DFT results

Crystal, Symmetry, System, measured, Theory, Remark, Theoretical smallest direct gap [eV]
Nb2Ru3Sn2, R3m, -, -, PBEsol, doubtful: the gap is so narrow that the bands may be crossed or inverted, 0.618
ZnPbSeTe, "Cc, #9", -, -, r2SCAN, doubtful: this method may have relaxed the cell to another structure than the given one, 1.638
ZnY2SiN4, I-42m, on the lattice of ZnY2GeN4, -, r²SCANh, -, 2.574
Mg3SnSi2O8, C2/m, "+2% biaxial strain in the (100) plane, other dimensions held", -, GW (G0W0@HSE06), -, 4.655
BaMgTe2, P4/mmm, -, -, r2SCAN, -, 0.555
CCl3F3Ge, C2/m, -, -, HSE06+D3, -, 6.468
beta-quartz SiO2, -, uniaxial [0001] strain of +1.6%, "unstrained SiO2 (P42/mnm): optical gap 8.75 eV (single crystal, 290 K, optical absorption threshold)", HSE06@PBE, -, 7.645
C12H28NiP2Se4, "P21/c, #14", under 6 GPa, -, r²SCAN-L, -, 1.201
Mg2HgZn2Te5, I-4m2, -, -, HSE06, -, 1.800
Tl2SiS3, C2/m, -, Tl2SiS3 (P-1): band gap 2.6 eV, r2SCAN, -, 2.347
NbLaPb2O6, "C2/m, #12", -, -, LMBJ, -, 3.483
C20H17N3O3, P1, at 0.5 GPa, -, CAM-B3LYP, -, 6.933